Within LDA (VWN), Fe6AlGe (P-6m2) (spins ferromagnetic) is found to have a calculated band gap E_g of 0.00 eV.
Within BEEF-vdW, NbMn2Ga (Fm-3m) (on the lattice of MoMn2Ga) is found to have a calculated band gap E_g of 0.00 eV.
Within PBEsol+DMFT, Li5MnPt6 intermetallic (Immm, orthorhombic) (remark: not the ground state) is found to have a calculated band gap E_g of 0.00 eV.
Within PBEsol+U, CaMnO3 (Cmcm) is found to have a calculated band gap E_g of 0.96 eV. When CaMnO3 (Pnma) is measured, the optical gap is 1.55 eV (at room temperature, from the onset of optical conductivity).
Within LC-ωPBE, C5H6N2O4 (P-1, triclinic) (at 1.5 GPa) is found to have a calculated band gap E_g of 10.73 eV.
uranium rhenium boride (UReB3) (P63/mmc, hexagonal) (+0.8% uniaxial strain along [11-20]) was studied in r2SCAN+SOC, where its calculated band gap E_g equals 0.00 eV.
Within HSE06, Al5P2AsSb2 (R3m, rhombohedral) (R3m order with 29% unlike pairs) is found to have a calculated band gap E_g of 1.03 eV.
Ti3Nb3Pb2 intermetallic (R32, rhombohedral) (on the lattice of Ti3Nb3Pt2) was studied in HSE06, where its calculated band gap E_g equals 0.00 eV.
Within r2SCANh, Sr3SiO (Imma, orthorhombic) (-0.5% biaxial strain in the (100) plane) is found to have a calculated band gap E_g of 0.74 eV. Experiment gives unstrained Sr3SiO (Pnma) a band gap of 0.84 eV (powder, diffuse reflectance).
InB3P3As (Cm, monoclinic) (at 4 GPa) was studied in LDA, where its calculated band gap E_g equals 0.00 eV.
Within HSE06+D3, LiH3O2 (C2/m, monoclinic) (+0.75% biaxial strain in the (001) plane) is found to have a calculated band gap E_g of 6.82 eV.
C4HN5 (P21/c, monoclinic) (at 6 GPa) was studied in HLE16, where its calculated band gap E_g equals 4.00 eV.
Within r2SCANh, copper aluminum gallium telluride (Cu2AlGaTe4) (Pc, monoclinic) is found to have a calculated band gap E_g of 1.48 eV. Experimentally, Cu2AlGaTe4 (alloy, I-42d) has a band gap of 1.65 eV (film, optical absorption).
Within GW (G0W0@r2SCAN), NiWO4 (P2/c) (spins up-up-down-down) is found to have a calculated band gap E_g of 3.06 eV. Experiment gives NiWO4 (monoclinic wolframite, P2/c) a band gap of 3.0 eV (powder, 300 K, optical absorption).
cesium cadmium lead oxide (Cs2CdPbO4) (P-1, triclinic) was studied in HSE06, where its calculated band gap E_g equals 2.32 eV.
wurtzite ZnSe (P63mc, hexagonal) (+3% uniaxial strain along [11-20]) was studied in HSE06, where its calculated band gap E_g equals 2.26 eV. When unstrained ZnSe (wurtzite, P63mc) is measured, the band gap is 2.8 eV (300 K, direct).
Within r2SCAN, TiNb3Co7Cu intermetallic (R3m, rhombohedral) is found to have a calculated band gap E_g of 0.00 eV.
Within B1WC, barium gold nitride (Ba2AuN) (R-3m, rhombohedral) is found to have a calculated band gap E_g of 1.19 eV.
Mn2FeNi9 (P-3m1) was studied in HSE06, where its calculated band gap E_g equals 0.00 eV.
Within GFN1-xTB (tight binding), W2S3Se (R3m, rhombohedral) (-3.6% biaxial strain in the (0001) plane, other dimensions held) is found to have a calculated band gap E_g of 1.29 eV.
Within r2SCANh, BaTeP2O8 (C2/m) is found to have a calculated band gap E_g of 4.22 eV.
Within HSE06, GeC (P3m1, trigonal) is found to have a calculated band gap E_g of 2.74 eV.
Within r2SCAN, Sc4PdNi3 intermetallic (R-3m, rhombohedral) is found to have a calculated band gap E_g of 0.00 eV.
Within LDA, an ultrathin sheet of Sn3TeSeS4 is found to have a calculated band gap E_g of 0.90 eV.
sodium rubidium lanthanum oxide (NaRbLa2O4) (P-6m2, hexagonal) was studied in evGW@r2SCAN, where its calculated band gap E_g equals 5.86 eV.
potassium beryllium fluoride (KBe2F5) (C2, monoclinic) was studied in r2SCANh, where its calculated band gap E_g equals 9.11 eV.
ScP (P-6m2) was studied in SOGGA, where its calculated band gap E_g equals 0.00 eV. Experimentally, ScP (Fm-3m) has a band gap of 1.1 eV (p to d gap).
Within HSE06, Rb2LaSbTe3S (Pm, monoclinic) is found to have a calculated band gap E_g of 1.87 eV.
RbFeO6I (P312) (at 5 GPa) was studied in r2SCAN+SOC, where its calculated band gap E_g equals 0.85 eV.
lanthanum molybdenum carbide (La2Mo2C3) (C2/m, monoclinic) (+3% biaxial strain in the (100) plane, other dimensions held) was studied in PBEsol, where its calculated band gap E_g equals 0.00 eV.
Within HSE06, Sc2Rh4TlAl intermetallic (P4/mmm, tetragonal) is found to have a calculated band gap E_g of 0.00 eV.
In2O3 (P63mc) (at 12 GPa) was studied in PBEsol+D3(BJ), where its calculated band gap E_g equals 0.00 eV. Experimentally, In2O3 (cubic bixbyite, Ia-3) at ambient pressure has a band gap of 2.9 eV.